DFT results

Q: What does SevenNet-0 (machine-learned potential) give for Cu2GeSe3 in Cc?
A: The volume is 22.2 Å³ per atom.
When it is measured, the volume is 21.48 Å³/atom (293 K, diffraction).